Simulation summary

PET-OMAD-S (machine-learned potential) predicts that ZnSe has a volume of 22.4 Å³/atom. Experiment gives it a volume of 22.76 Å³/atom (diffraction).
PET-OMat-S (machine-learned potential) gives Zr2Nb3N5 in No. 139 a shear modulus (Hill average) of 101.3 GPa, a Young's modulus (Hill average) of 269.7 GPa, an elastic constant C11 of 396.0 GPa, an elastic constant C12 of 261.7 GPa, an elastic constant C13 of 139.1 GPa and an elastic constant C33 of 516.3 GPa.
PET-MAD-S 1.6 (machine-learned potential) gives TaVSi4 in No. 3 ((001) in-plane biaxial strain of +2%) an energy relative to the unstrained cell of 13.90 meV/atom and a mean in-plane stress, positive in tension of 7.952 GPa.
PBE gives Pb4Sn2P2O13 in No. 44 a volume of 12.8 Å³/atom.
PBE+D3(BJ) predicts that MgGeN2 in No. 156 ((0001) in-plane biaxial strain of -0.75%) has a volume of 11.8 Å³/atom.
PBE+D2 predicts that AlIn3N2As2 in Pm (-2.25% uniaxial strain along [100]) has a density of states within about 0.2 eV of the Fermi level of 0.123 states/eV per atom.
rev-vdW-DF2 predicts that a 2D sheet of GaS (using the GaSe cell parameters) has an electron affinity of 4.80 eV.
CHGNet 0.3.0+D3(BJ) (machine-learned potential) predicts that diamond (C) (ε_biax = +3% in the (001) plane, all other strains zero) has an energy relative to the unstrained cell of 27.94 meV/atom and a mean in-plane stress, positive in tension of 25.65 GPa.
r²SCAN predicts that HInO2 in No. 31 has a volume of 10.0 Å³/atom. Experimentally, it has a volume of 9.80 Å³/atom (diffraction).
LDA (VWN) gives SrTiO3 in No. 221 (using the SrMnO3 cell parameters) a theoretical smallest direct gap of 2.204 eV. Measurements on unstrained SrTiO3 (cubic perovskite, Pm-3m) find a smallest direct gap of 3.77 eV (single crystal, 300 K, spectroscopic ellipsometry).
r²SCAN gives simple cubic Sn a volume of 28.6 Å³/atom. Experimentally, Sn (I41/amd) has a volume of 27.06 Å³/atom (298 K, diffraction).
LDA gives K2AgCoF6 in No. 225 a density of states within about 0.2 eV of the Fermi level of 0.988 states/eV per atom, a spin polarisation near the Fermi level of -69.68 % and a largest spin moment on one atom of 2.651 μB.
AM05 predicts that SnC4Si in No. 156 (remark: doubtful: it includes the strain energy of another functional's geometry) has a formation energy of 0.89 eV/atom.
PBEsol predicts that SnSi3CGe3 in Cm has a lattice constant a of 12.56 Å, a lattice constant b of 3.835 Å, a lattice constant c of 6.634 Å, a density of 4.564 g/cm³, a mean distance to the nearest neighbour of 2.186 Å and a β of the conventional cell of 99.71 °.
GLLB-SC gives WMoTe4 in No. 187 a hole mass (harmonic mean over directions) of 0.516 m_e.
LDA predicts that rhombohedral Sb in No. 166 ((0001) in-plane biaxial strain of +2%) has a volume of 30.3 Å³/atom. Measurements on unstrained Sb (R-3m) find a volume of 30.21 Å³/atom (299 K, diffraction).
LDA predicts that CuGaSe2 in No. 123 (+3% [001] uniaxial strain, lateral dimensions fixed) has a density of states within about 0.2 eV of the Fermi level of 0.418 states/eV per atom and a mean Fermi velocity of 7.330 10⁵ m/s.
LDA gives Cd2SbBr in No. 156 (under 8 GPa) a theoretical band gap of 0.00 eV.
rev-vdW-DF2 gives Ge2Cr2O5 in No. 164 a volume of 11.6 Å³/atom.
PBEsol predicts that CoNi4Si10 in Immm (-2.4% biaxial strain in the (001) plane) has a lattice constant a of 3.709 Å, a lattice constant b of 5.212 Å, a lattice constant c of 19.39 Å, a density of 5.092 g/cm³, a mean distance to the nearest neighbour of 2.281 Å and a shortest distance from Si to its first shell of neighbours of 2.275 Å.
PBE gives Mg2Zn3O5 in No. 160 (under 2 GPa) a change in volume of -1.555 %.
PBE predicts that InScO3 in No. 155 has a static dielectric constant of 17.6.
r²SCAN gives Ca2Ge in Pnma a longest distance from Ge to its first shell of neighbours of 3.580 Å.
MACE-MPA-0 (machine-learned potential) gives CuTaO3 in No. 167 a volume of 11.4 Å³/atom.
WC gives a 2D sheet of TiMoSeTe3 (using the WMoSeTe3 cell parameters) a theoretical band gap of 0.00 eV.
PBE predicts that InAu7O4 in No. 12 has a volume of 19.3 Å³/atom.
PET-OMat-S (machine-learned potential) predicts that Ti2CrC2N in No. 107 has a volume of 9.6 Å³/atom.
PBEsol+D3(BJ) predicts that InGaSe2 in No. 160 (using the InGaS2 cell parameters) has a theoretical smallest direct gap of 1.089 eV.
GW (G0W0@PBE) gives Al4TeSeS2 in No. 156 a theoretical smallest direct gap of 2.271 eV.
PBE predicts that MgSn2O5 in Cmcm has a volume of 13.5 Å³/atom.
PBEsol predicts that Sr3ReH7 in No. 194 has a hole mass (harmonic mean over directions) of 2.221 m_e.
r²SCAN gives MgSiO3 in No. 161 a volume of 8.4 Å³/atom. Experimentally, MgSiO3 (Pbca) has a volume of 10.39 Å³/atom (diffraction).